Compound	Symmetry	Case	Functional	Remark	me* [m_0]	expt.
lanthanum yttrium scandium oxide (LaYSc₂O₆)	P3̄m1	-	PBEsol	-	0.93	-
PbCdSTe	R3m	-	SCAN	-	0.19	-
wurtzite indium(III) phosphide	-	-	AM05	-	0.05	InP (P63mc): electron mass = 0.078 m_e (nanostructure, along c, magneto-photoluminescence up to 29 T)
SnSiO₄	P2₁/c	+2.4% equibiaxial strain in (001), other strain components zero	GLLB-SC	-	0.33	-
delafossite AgTaN2	R-3m	-	mBJ	-	0.46	-
cadmium zinc sulfide (CdZnS₂)	R3m	under uniaxial strain of -0.8% in the [0001] direction	PBEsol	-	0.14	-
scandium indium nitride (Sc₃InN₄)	R3̄m	under uniaxial strain of +1.2% in the [11̄00] direction	PBEsol	doubtful	0.42	-
Mo₂W₂S₅Se₃	Cm	[001], [010] shear strain component = +6.75%	PBE+D3(BJ)	-	0.59	-